Simulation summary

## ZrBr<sub>2</sub> (#148)
r²SCAN results
a: 13.67 angstrom
c: 9.429 angstrom
crystallographic density D<sub>x</sub>: 4.914 g cm⁻³
⟨d<sub>NN</sub>⟩: 2.685 angstrom
smallest interatomic separation: 2.665 angstrom
measured: a = 13.577, c = 9.287 Å (Zr6I12 type, X-ray powder diffraction); ZrBr2 (phase not stated): density 5 g/cm³

## RuAl2 (Fddd)
r²SCAN results
a: 4.706 angstrom
lattice parameter b: 7.979 angstrom
c: 8.783 angstrom
measured: a = 4.715 Å (on the paper's own axes)

## Ba<sub>2</sub>LaTaO<sub>6</sub> (#148), Eu<sub>La</sub> center, 1 in 4
GGA-PBEsol results
a: 6.088 angstrom
c: 14.65 angstrom
mean dopant–neighbour distance over the 6 closest atoms: 2.298 angstrom
volume change per atom: -1.193 %

## Ca<sub>2</sub>Mg<sub>3</sub>Ir (#194), La<sub>Ca</sub> center, 1 in 12
r²SCAN results
a: 5.940 angstrom
c: 9.191 angstrom
mean dopant–neighbour distance over the 16 closest atoms: 3.450 angstrom
volume change per atom: 0.600 %

## Ir<sub>3</sub>RhCo<sub>4</sub> (#160)
r²SCAN results
a: 2.650 angstrom
c: 50.41 angstrom
crystallographic density D<sub>x</sub>: 14.87 g cm⁻³
⟨d<sub>NN</sub>⟩: 2.552 angstrom
smallest interatomic separation: 2.478 angstrom

## YB6 (Pm-3m), P substituting for B, 1 in 48
r²SCAN results
a: 4.125 angstrom
mean dopant–neighbour distance over the 5 closest atoms: 1.886 angstrom
volume change per atom: 2.694 %

## TiPtSi (P63mc), Au substituting for Pt, 1 in 12
r²SCAN results
a: 4.130 angstrom
c: 6.253 angstrom
mean dopant–neighbour distance over the 7 closest atoms: 2.599 angstrom
volume change per atom: 0.253 %

## Zr<sub>4</sub>GaGe<sub>7</sub> (#5), Y<sub>Zr</sub> center (next to 10 Ge), 1 in 16
r²SCAN results
a: 5.380 angstrom
lattice parameter b: 5.380 angstrom
c: 15.41 angstrom
mean dopant–neighbour distance over the 10 closest atoms: 2.959 angstrom
volume change per atom: 0.950 %